DFT results

MACE-MPA-0+D3(BJ) (machine-learned potential) predicts that BaTiO2S (space group P4/mmm) (at 7.5 GPa) has a volume of 15.2 A^3/atom.
PBEsol predicts that C4Ge3Sn5 (space group P3m1, #156) has a volume of 18.8 A^3/atom.
PBEsol predicts that AlBN6Sc4 (space group P3m1, #156) has a volume of 12.3 A^3/atom.
Experimentally, LiNbO3 (R3c) has a volume of 10.62 Å³/atom (293 K, diffraction). LDA predicts that lithium niobate (LiNbO3) (space group P4/mbm, #127) has a volume of 11.0 A^3/atom.